Computed values

| Compound | Space group | System | Method | Remark | Result | observed |
|---|---|---|---|---|---|---|
| AsP | P-3m1 | at 6 GPa | r²SCAN+D3(BJ) | without LO-TO splitting | highest zone-center phonon 439 cm-1 | - |
| TiV4AlC2 | P-6m2 | - | r²SCAN+SOC | - | volume 12 Å³/atom | - |
| BaNiCuSi | P63mc | - | PBEsol | - | formation energy -0.4 eV/atom | - |
| B7P2As3Sb2 | R3m | +2.4% biaxial strain in the (11-20) plane | r2SCAN | doubtful: two programs disagree under PBEsol | energy relative to the unstrained cell 16.99 meV/atom | - |
| BC8 silicon | - | +1.5% biaxial strain in the (110) plane | r2SCAN | metallic, and in good metals electrons carry most of the heat; the lattice part leaves out scattering by electrons, so may be too high | mean lattice thermal conductivity at 300 K 36.02 W/(m K); mean lattice thermal conductivity at 300 K with a single isotope of each element 37.26 W/(m K) | unstrained Si (Ia-3): thermal conductivity 20 W/(m K) (polycrystal, 300 K, measured total) |
| Sr4SSe3 | Cmmm | - | r2SCAN | - | static dielectric constant 11 | - |
| Ba2CaAl | P4mm | - | MACE-MPA-0 (machine-learned potential) | - | shear modulus (Hill average) 9.60 GPa; Young's modulus (Hill average) 23.80 GPa; elastic constant C11 29.45 GPa; elastic constant C12 6.18 GPa; elastic constant C13 11.26 GPa; elastic constant C33 21.36 GPa | - |
| Ba2PdGe | Amm2 | - | PBEsol | without LO-TO splitting | highest zone-center phonon 203 cm-1 | - |
| BaAg2Pb2 | I4/mmm | - | optB86b-vdW | - | computed band gap 0.0 eV | - |
| AlBN2 | P-4m2 | +1.5% biaxial strain in the (110) plane | r2SCAN | - | computed band gap 3.6 eV | - |
| MgAg2TiS4 | I-4 | - | PBEsol | - | elastic Debye temperature 210.5 K | - |
| Mg4IrPdIn2 | P-6m2 | on the lattice of Mg4IrNiIn2 | HSE12s | - | computed band gap 0.0 eV | - |
| Ba3HfZr2O9 | P-3m1 | +1.12% shear strain between [0001] and [11-20] | evGW0@r²SCAN | - | computed smallest direct gap 5.274 eV | - |
| V3Ta2TiC6 | P4mm | - | OFR2 | - | density of states within about 0.4 eV of the Fermi level 0.486 states/eV per atom | - |
| CsRb2KAu2Bi2 | Pm | - | MACE-MPA-0+D3(BJ) (machine-learned potential) | - | bulk modulus 19 GPa | - |
| Ag2NiSn | P4/mmm | on the lattice of Cu2NiSn | PBEsol | - | magnetic moment 0.0 μB/atom | - |